formula, symmetry, system, method, remark, result, experiment
triclinic Zr6RuC (zirconium ruthenium carbide), "P-1, triclinic", -, r²SCAN, -, "mass density 6.919 g/cm³; mean nearest-neighbor separation 2.313 Å; lattice parameter along the a axis 5.132 Å; lattice parameter b 5.805 Å; unit-cell parameter c 5.862 Å; ⟨dNN⟩ (C site, 6-fold coordination) 2.277 Å", -
rock-salt silver(I) fluoride, -, -, r²SCAN, -, "mass density 7.078 g/cm³; mean nearest-neighbor separation 2.460 Å; lattice parameter along the a axis 4.919 Å; ⟨dNN⟩ (Ag site, 6-fold coordination) 2.460 Å", "density 7.076 g/cm³ (293 K), a = 4.92 Å (rocksalt, 298 K)"
orthorhombic In2Sb2B3N7, "Imm2, orthorhombic", -, r²SCAN, -, "mass density 6.264 g/cm³; mean nearest-neighbor separation 1.849 Å; lattice parameter along the a axis 2.958 Å; lattice parameter b 2.965 Å; unit-cell parameter c 36.49 Å; ⟨dNN⟩ (Sb site, 4-fold coordination) 2.301 Å", -
HfSiO4, Cmmm, -, r²SCAN, -, "mass density 7.386 g/cm³; mean nearest-neighbor separation 1.844 Å; lattice parameter along the a axis 6.325 Å; lattice parameter b 6.517 Å; unit-cell parameter c 2.951 Å; ⟨dNN⟩ (Hf site, 6-fold coordination) 2.058 Å", "HfSiO4 (hafnon, I41/amd): density 6.97 g/cm³ (calculated from X-ray cell, synthetic)"
monoclinic C2H6Mg, "P2_1/c, monoclinic", -, r2SCAN+D3(BJ), -, mass density 1.212 g/cm³; mean nearest-neighbor separation 1.211 Å; lattice parameter along the a axis 3.826 Å; lattice parameter b 6.241 Å; unit-cell parameter c 7.251 Å; cell angle beta (conventional cell) 120.6 °, -
AgAlS2, Amm2, -, r²SCAN, -, "mass density 3.908 g/cm³; mean nearest-neighbor separation 2.302 Å; lattice parameter along the a axis 8.038 Å; lattice parameter b 7.649 Å; unit-cell parameter c 11.00 Å; ⟨dNN⟩ (S site, 4-fold coordination) 2.434 Å", "AgAlS2 (chalcopyrite, I-42d): density 3.94 g/cm³"
monoclinic PdNi5 intermetallic, "C2/m, monoclinic", -, GGA-PBEsol, -, mass density 9.902 g/cm³; mean nearest-neighbor separation 2.452 Å; lattice parameter along the a axis 10.76 Å; lattice parameter b 2.542 Å; unit-cell parameter c 5.040 Å; cell angle beta (conventional cell) 103.4 °, -
ZnGa2S4, Fd-3m, -, HSE, -, "mass density 4.232 g/cm³; mean nearest-neighbor separation 2.382 Å; lattice parameter along the a axis 10.15 Å; ⟨dNN⟩ (S site, 4-fold coordination) 2.426 Å", ZnGa2S4 (defect chalcopyrite (uncertain)): density 3.8 g/cm³
trigonal Ag2CeN2 (silver cerium nitride), "P-3m1, trigonal", -, r²SCAN, -, "mass density 8.434 g/cm³; mean nearest-neighbor separation 2.411 Å; lattice parameter along the a axis 3.630 Å; unit-cell parameter c 6.621 Å; ⟨dNN⟩ (Ag site, 7-fold coordination) 2.671 Å", -
rhombohedral antimony triselenide, -, -, r2SCAN+rVV10, -, "mass density 5.872 g/cm³; mean nearest-neighbor separation 2.832 Å; lattice parameter along the a axis 4.030 Å; unit-cell parameter c 28.98 Å; ⟨dNN⟩ (Sb site, 6-fold coordination) 2.891 Å", "Sb2Se3 (R-3m): a = 4.02 Å (film, 15 nm, RHEED); Sb2Se3 (orthorhombic, Pnma): density 5.8 g/cm³"
cubic Ni2GeSe4, "Fd-3m, cubic", -, r²SCAN, -, mass density 6.085 g/cm³; mean nearest-neighbor separation 2.452 Å; lattice parameter along the a axis 10.34 Å; mean distance between the Se site and its first-shell neighbors 2.446 Å, -
rhombohedral Ru3Te4 (ruthenium telluride), "R-3m, rhombohedral", -, r2SCAN+rVV10, -, "mass density 8.328 g/cm³; mean nearest-neighbor separation 2.608 Å; lattice parameter along the a axis 3.927 Å; unit-cell parameter c 36.44 Å; ⟨dNN⟩ (Ru site, 6-fold coordination) 2.599 Å", -
orthorhombic CaY2Au2AgIn3, "Imm2, orthorhombic", -, r²SCAN, -, mass density 8.519 g/cm³; mean nearest-neighbor separation 2.929 Å; lattice parameter along the a axis 7.802 Å; lattice parameter b 13.56 Å; unit-cell parameter c 7.844 Å, -
triclinic C14H10Sb4, "P-1, triclinic", -, r2SCAN+D3(BJ), "doubtful: the k-mesh, or the interpolation on it, may be too coarse", "mass density 3.100 g/cm³; mean nearest-neighbor separation 1.279 Å; lattice parameter along the a axis 6.137 Å; lattice parameter b 7.725 Å; unit-cell parameter c 8.030 Å; ⟨dNN⟩ (Sb site, 2-fold coordination) 2.442 Å", -
Co2Pt2Fe, Imm2, -, GGA-PBEsol, -, "mass density 14.79 g/cm³; mean nearest-neighbor separation 2.464 Å; lattice parameter along the a axis 2.649 Å; lattice parameter b 3.556 Å; unit-cell parameter c 13.45 Å; ⟨dNN⟩ (Fe site, 12-fold coordination) 2.598 Å", -
Heusler UNi2In, -, +3.6% isotropic strain within the (001) plane, r²SCAN, -, mass density 11.29 g/cm³; mean nearest-neighbor separation 2.824 Å; shortest Ni–X distance (X in the first shell) 2.824 Å; first-shell Ni bond distance (max.) 2.824 Å; εzz (z normal to the (001) plane) -2.698 %, -
rhombohedral Cu2Cd2PSb, "R3m, rhombohedral", -, GGA-PBEsol, -, "mass density 6.862 g/cm³; mean nearest-neighbor separation 2.558 Å; lattice parameter along the a axis 4.147 Å; ⟨dNN⟩ (Cu site, 10-fold coordination) 3.006 Å", -
hexagonal TiZnCu intermetallic, "P6/mmm, hexagonal", -, r²SCAN, -, "mass density 7.063 g/cm³; mean nearest-neighbor separation 2.481 Å; lattice parameter along the a axis 4.261 Å; unit-cell parameter c 10.58 Å; ⟨dNN⟩ (Zn site, 11-fold coordination) 2.716 Å", -
Pb4SSeTe2, Pmm2, -, HSE, -, mass density 7.920 g/cm³; mean nearest-neighbor separation 3.062 Å, -
rhombohedral Ga4Al3P6As, "R3m, rhombohedral", -, r²SCAN, -, "mass density 3.561 g/cm³; mean nearest-neighbor separation 2.368 Å; lattice parameter along the a axis 3.881 Å; unit-cell parameter c 66.55 Å; ⟨dNN⟩ (Ga site, 4-fold coordination) 2.374 Å", -
AlF2Br, C2/m, -, HSE06+D3, -, mass density 2.633 g/cm³; mean nearest-neighbor separation 1.829 Å; lattice parameter along the a axis 10.73 Å; lattice parameter b 6.498 Å; unit-cell parameter c 6.556 Å; cell angle beta (conventional cell) 127.0 °, -
antiperovskite Ca3SnO, Pm-3m, +1.5% biaxial strain in the (110) plane, r²SCAN, -, mass density 3.675 g/cm³; mean nearest-neighbor separation 2.624 Å; shortest O–X distance (X in the first shell) 2.425 Å; first-shell O bond distance (max.) 2.450 Å; εzz (z normal to the (110) plane) -0.539 %, -
monoclinic BaSr2Co3O6 (barium strontium cobalt oxide), "C2, monoclinic", -, HSE, -, mass density 5.127 g/cm³; mean nearest-neighbor separation 2.083 Å; lattice parameter along the a axis 10.01 Å; lattice parameter b 5.715 Å; unit-cell parameter c 6.632 Å; cell angle beta (conventional cell) 90.92 °, -
ZnWSe4, P2/c, -, GGA-PBEsol, -, mass density 7.148 g/cm³; mean nearest-neighbor separation 2.434 Å; lattice parameter along the a axis 5.647 Å; lattice parameter b 7.530 Å; unit-cell parameter c 6.174 Å; cell angle beta (conventional cell) 90.65 °, -
rhombohedral Ni5Sn intermetallic, "R32, rhombohedral", spins antiparallel between neighbouring (10-10) planes, GGA-PBEsol, -, mass density 9.702 g/cm³; mean nearest-neighbor separation 2.507 Å, -
triclinic Ge4H6Cl10Si4, "P-1, triclinic", -, HSE06+D3, -, mass density 2.134 g/cm³; mean nearest-neighbor separation 1.826 Å; lattice parameter along the a axis 6.417 Å; lattice parameter b 9.106 Å; unit-cell parameter c 10.24 Å; mean distance between the Ge site and its first-shell neighbors 1.526 Å, -
Ga7AlN4P4, P3m1, -, r²SCAN, -, mass density 4.620 g/cm³; mean nearest-neighbor separation 2.085 Å; lattice parameter along the a axis 3.524 Å; unit-cell parameter c 23.23 Å; mean distance between the Ga site and its first-shell neighbors 2.108 Å, -
trigonal CsKGe2As2, "P3m1, trigonal", -, r²SCAN, -, "mass density 4.416 g/cm³; mean nearest-neighbor separation 2.859 Å; lattice parameter along the a axis 3.949 Å; unit-cell parameter c 13.00 Å; ⟨dNN⟩ (Ge site, 3-fold coordination) 2.567 Å", -
orthorhombic BeTl2GeTe4, "Fmm2, orthorhombic", -, r²SCAN, -, mass density 6.849 g/cm³; mean nearest-neighbor separation 2.725 Å; lattice parameter along the a axis 12.04 Å; lattice parameter b 12.12 Å; unit-cell parameter c 19.96 Å, -
tetragonal MgHg2Be2Te5 (magnesium mercury beryllium telluride), "I-4m2, tetragonal", -, HSE, -, mass density 6.110 g/cm³; mean nearest-neighbor separation 2.643 Å; lattice parameter along the a axis 4.311 Å; unit-cell parameter c 31.64 Å; mean distance between the Te site and its first-shell neighbors 2.649 Å, -
Ti3MoAl2, P4/mmm, -, r²SCAN, -, "mass density 5.051 g/cm³; mean nearest-neighbor separation 2.739 Å; lattice parameter along the a axis 3.225 Å; unit-cell parameter c 9.274 Å; ⟨dNN⟩ (Mo site, 14-fold coordination) 2.893 Å", -
monoclinic AuZn intermetallic, "P2_1/m, monoclinic", -, r²SCAN, -, mass density 13.89 g/cm³; mean nearest-neighbor separation 2.693 Å; lattice parameter along the a axis 5.018 Å; lattice parameter b 4.515 Å; unit-cell parameter c 5.535 Å; cell angle beta (conventional cell) 90.01 °, -